First-principles data

According to DFT-LDA, cubic intermetallic HfZrAl4 (space group #216) has a mean atomic volume of 17 A^3/atom.
At the r²SCAN level, trigonal sodium platinum oxide (Na2PtO2) (space group #164) shows a mean atomic volume of 16 A^3/atom. As measured, Na2PtO2 (Immm) has a volume of 13.71 Å³/atom (diffraction).
At the r²SCAN level, CdCo3O4 (space group R3m) (remark: not the ground state) shows a mean atomic volume of 13 A^3/atom.
According to r²SCAN, trigonal intermetallic CoCu2In2 (space group #156) (at a pressure of 16 GPa) has a mean atomic volume of 15 A^3/atom.